{"formula": "monoclinic In6AlAsP2Sb4", "sg": "Cm, monoclinic", "xc": "PET-MAD-S 1.6 (machine-learned potential)", "average volume per atom [A^3/atom]": 30.1}
{"formula": "tetragonal CaAgGa3", "sg": "I4mm, tetragonal", "xc": "PET-OMat-S (machine-learned potential)", "remark": "without LO-TO splitting", "highest phonon wavenumber at q = 0 (without LO–TO splitting) [cm^-1]": 205}
{"formula": "trigonal HfTi3MoTe10", "sg": "P3m1, trigonal", "xc": "PBEsol+DMFT", "largest paramagnetic-state d-shell local moment at long times [Bohr magnetons]": 0.415, "highest instantaneous on-site magnetic moment of the d electrons [Bohr magnetons]": 1.931, "mass enhancement factor": 1.170}
{"formula": "scheelite-type calcium molybdate", "sg": "I41/a, tetragonal", "xc": "HSEsol", "calculated band-gap energy [eV]": 4.99, "measured": "band gap 3.79 eV (tetragonal scheelite, powder, UV-vis diffuse reflectance)"}
{"formula": "hexagonal Nb4Cu3", "sg": "P6/mmm, hexagonal", "xc": "hybrid DFT (HSE06)", "lowest zone-centre optic mode frequency (negative when imaginary) [cm^-1]": 103.7}
{"formula": "rhombohedral Bi2Se3", "sg": "R-3m", "case": "+1.5% uniaxial strain along [1-100]", "xc": "PET-OMat-S+D3(BJ) (machine-learned potential)", "strain-induced change in total energy [meV/atom]": 1.072, "applied uniaxial stress (σ > 0 for tension) [GPa]": 0.818}
{"formula": "trigonal Eu2H3I", "sg": "P-3m1, trigonal", "xc": "DFT (PBEsol)", "lowest zone-centre optic mode frequency (negative when imaginary) [cm^-1]": 76.45}
{"formula": "Na2NiS2", "sg": "Ibam", "xc": "DFT (r2SCAN)", "remark": "not the ground state; doubtful", "ΔH_f [eV/atom]": -0.93}
{"formula": "orthorhombic GeSSe", "sg": "Ima2, orthorhombic", "xc": "r²SCAN+rVV10", "hole effective mass (harmonic mean over directions) [m_e]": 1.772}
{"formula": "tetragonal AgPd5Cd2", "sg": "I4/mmm, tetragonal", "xc": "WC", "electronic density of states near the Fermi level (within about 0.2 eV) [states/eV per atom]": 0.634}
{"formula": "tetragonal PtNi2CuGa4", "sg": "P4mm, tetragonal", "xc": "hybrid DFT (HSE06)", "electronic density of states near the Fermi level (within about 0.2 eV) [states/eV per atom]": 0.263, "elastic modulus C11 [GPa]": 145.1, "elastic modulus C12 [GPa]": 154.5, "elastic modulus C13 [GPa]": 147.1, "elastic modulus C33 [GPa]": 164.4, "elastic modulus C44 [GPa]": 61.99}
{"formula": "Ba2Na3Se2Te2", "sg": "I4/mmm", "xc": "DFT (PBEsol)", "electronic density of states near the Fermi level (within about 0.2 eV) [states/eV per atom]": 0.633}
{"formula": "tetragonal Lu2Cu2S5", "sg": "P42/m, tetragonal", "xc": "DFT (LDA)", "electronic density of states near the Fermi level (within about 0.4 eV) [states/eV per atom]": 0.301}
{"formula": "L12 zirconium trialuminide", "sg": "Pm-3m, cubic", "xc": "SevenNet-l3i5 (machine-learned potential)", "compression modulus [GPa]": 102}
{"formula": "monoclinic TiCoB2", "sg": "P21/c, monoclinic", "xc": "DFT (r2SCAN)", "electronic density of states near the Fermi level (within about 0.4 eV) [states/eV per atom]": 0.538}
{"formula": "C22H25Br2NO2S2Ge", "sg": "P-1", "xc": "rVV10", "ΔH_f [eV/atom]": -0.15}